monoclinic GeSi$_{5}$ (P2/m, No. 10) by revPBE (remark: doubtful: it includes the strain energy of another functional's geometry) => formation energy 0.02 eV per atom
monoclinic Ga$_{3}$Al$_{2}$PAs$_{4}$ (Cm, No. 8) by HSE06@PBE => theoretical band gap 1.71 eV
monoclinic SnSi$_{7}$ (Pm, No. 6), under -1% of biaxial strain in the (001) plane ({10-10} on the underlying hexagonal axes) by DFT (PBEsol) => lattice constant a 6.417 Å, lattice constant b 3.877 Å, lattice constant c 6.843 Å
hexagonal ThCu$_{2}$ (P6/mmm, No. 191) by PET-MAD-S 1.6 (machine-learned potential) => volume 19.7 Å³ per atom; vs lab value: volume 19.29 Å³/atom (diffraction)
CePd2Ga2 (P4/nmm) by DFT (PBEsol) => magnetic moment 0.12 μB per atom
(11$\bar{2}$0)-oriented trigonal SrCdSnH$_{2}$ surface (P3m1, No. 156), 7.1 Å film by RPBE => surface energy 0.38 J/m²
tetragonal Fe$_{2}$Pt$_{3}$Ni$_{3}$ (P$\bar{4}$m2, No. 115), neutral Fe monovacancy (V$_{\mathrm{Fe}}$) (next to 4 Ni and 8 Pt), 32-atom cell by DFT (PBE) => density of states within about 0.4 eV of the Fermi level 0.916 states/eV per atom, spin polarisation near the Fermi level -39.90 %, net spin moment of the cell 35.06 μB, largest spin moment on one atom 3.159 μB
monoclinic In$_{4}$AlAs$_{5}$ (Cm, No. 8) by PBE+D3 => theoretical gap between filled and empty levels 0.000 eV
B2 FeAl by LDA (VWN) => density of states within about 0.2 eV of the Fermi level 1.089 states/eV per atom, mean Fermi velocity 3.217 10⁵ m/s, spin polarisation near the Fermi level -65.23 %, largest spin moment on one atom 0.682 μB; vs lab value: ordered moment 0 μB (for Fe)
AgCd, thin film exposing the (11$\bar{2}$0) face, about 8 Å thick, with Zn for the outermost Ag by DFT (PBEsol) => work function 4.25 eV
(110)-oriented zinc-blende SiGe surface, 9.9 Å film, hydrogen-capped by DFT-LDA => theoretical band gap 1.08 eV; vs lab value: Si0.5Ge0.5 (alloy, amorphous): optical gap 1.45 eV (film, hydrogenated a-Si,Ge:H, about 50 at.% Ge, glow discharge, Tauc plot)
(010)-oriented orthorhombic Ta$_{2}$NbC$_{3}$ surface (Immm, No. 71), 4.4 Å film by DFT (PBE) (remark: doubtful) => density of states within about 0.2 eV of the Fermi level 0.337 states/eV per atom
cubic Ag2O (Pn-3m), (111) surface, 11.1 Å film by LAK => electron affinity 4.62 eV
beta-InSe, 2D sheet, 1 layer by DFT-LDA => hole mass (harmonic mean over directions) 3.558 m_e
B2 RuTi by r2SCAN meta-GGA (remark: doubtful: it includes the strain energy of another functional's geometry) => formation energy -0.83 eV per atom; vs lab value: formation enthalpy -0.798 eV per atom (by calorimetry)
(10$\bar{1}$0)-oriented trigonal ZrTi$_{2}$N$_{3}$ surface (P$\bar{3}$m1, No. 164), 8.0 Å film by PW91 => work function 3.55 eV
hexagonal WS$_{2}$ (P6$_{3}$/mmc, No. 194) by DFT-LDA (remark: doubtful: it includes the strain energy of another functional's geometry) => formation energy -1.03 eV per atom; vs lab value: formation enthalpy -259.4 kJ/mol (C7, 298.15 K)
(111)-oriented body-centered cubic Ta surface, 4.7 Å film by PET-OMat-S (machine-learned potential) => surface energy 2.68 J/m²; vs lab value: Ta (Im-3m): mean surface energy 2.5 J/m² (at the melting point)
(001)-oriented orthorhombic TaW$_{2}$ surface (Fmmm, No. 69), 13.5 Å film by WC => theoretical band gap 0.00 eV
monoclinic Sc$_{4}$In$_{3}$N$_{7}$ (C2/m, No. 12), neutral In monovacancy (V$_{\mathrm{In}}$) (site 2 of 2), 28-atom cell by r2SCAN meta-GGA => mean outward shift of the defect site's first shell of neighbours 0.125 Å, largest shift of a host atom 0.157 Å
monoclinic WMoSi$_{4}$ (P2$_{1}$/m, No. 11) by r2SCAN meta-GGA => density of states within about 0.4 eV of the Fermi level 0.091 states/eV per atom
γ-Ni, Co on a lattice site (Co$_{\mathrm{Ni}}$), 1 in 27 by DFT (PBEsol) => substitution energy -0.06 eV
Ti3Ta5C4 (P3m1), Zr substituting for Ti (site 3 of 3), 11.1% Zr by r2SCAN meta-GGA => density of states within about 0.4 eV of the Fermi level 0.580 states/eV per atom
(11$\bar{2}$0)-oriented rhombohedral Ga$_{2}$CS surface (R3m, No. 160), 7.0 Å film by PW91 (remark: doubtful: it includes the strain energy of another functional's geometry) => surface energy 0.96 J/m²